{"compound": "Al1 Ga3 N2 P2", "space_group": "Cm", "method": "MACE-MPA-0 (machine-learned potential)", "V/N [Å³/atom]": 16}
{"compound": "Cd1 Hg1 S1 Se1", "space_group": "R3m", "method": "PET-OMAD-S (machine-learned potential)", "V/N [Å³/atom]": 27}
{"compound": "matlockite-type BaFBr", "space_group": "P4/nmm", "method": "PBE", "V/N [Å³/atom]": 26, "experimental value": "volume 25.20 Å³/atom (diffraction)"}
{"compound": "CdMg3Se4", "space_group": "Cm", "method": "PET-MAD-S 1.6+D3(BJ) (machine-learned potential)", "V/N [Å³/atom]": 26}
{"compound": "Co1 Mn2 Ni1 Si2", "space_group": "P-3m1", "system": "(2,2) superlattice", "method": "PET-OMat-S (machine-learned potential)", "V/N [Å³/atom]": 11}
{"compound": "Co3N", "space_group": "P6322", "method": "PBEsol", "V/N [Å³/atom]": 9}
{"compound": "NaMgSb", "space_group": "P4/nmm", "method": "PBEsol", "V/N [Å³/atom]": 27, "experimental value": "volume 27.57 Å³/atom (diffraction)"}
{"compound": "Cu2 Mg2 Sb1 Sn1", "space_group": "Pmn2_1", "system": "(2,2) superlattice", "method": "PET-OMat-S (machine-learned potential)", "V/N [Å³/atom]": 20}
{"compound": "Cd4S2TeSe", "space_group": "I-42m", "method": "PET-OMAD-S (machine-learned potential)", "V/N [Å³/atom]": 28}
{"compound": "C2 N1 P1 Ta2 Zr2", "space_group": "P4/mmm", "system": "(3,3) superlattice", "method": "PBEsol", "V/N [Å³/atom]": 13}
{"compound": "cubic BaSnO3", "space_group": "Pm-3m", "method": "MACE-MPA-0 (machine-learned potential)", "V/N [Å³/atom]": 15, "experimental value": "volume 13.87 Å³/atom (diffraction)"}
{"compound": "Ru2Ni", "space_group": "P-3m1", "method": "PET-OMat-S (machine-learned potential)", "V/N [Å³/atom]": 13}
{"compound": "K2PtS2", "space_group": "Immm", "method": "PET-MAD-S 1.6 (machine-learned potential)", "V/N [Å³/atom]": 24, "experimental value": "volume 23.82 Å³/atom (diffraction)"}
{"compound": "O3 Sn1 Zn1", "space_group": "R3m", "method": "SevenNet-0+D3(BJ) (machine-learned potential)", "V/N [Å³/atom]": 12}
{"compound": "Sc1 Si2 V1", "space_group": "Pmn2_1", "method": "WC", "V/N [Å³/atom]": 15}
{"compound": "Ba1 La1 Si4", "space_group": "P6/mmm", "method": "PET-OMAD-S (machine-learned potential)", "V/N [Å³/atom]": 23}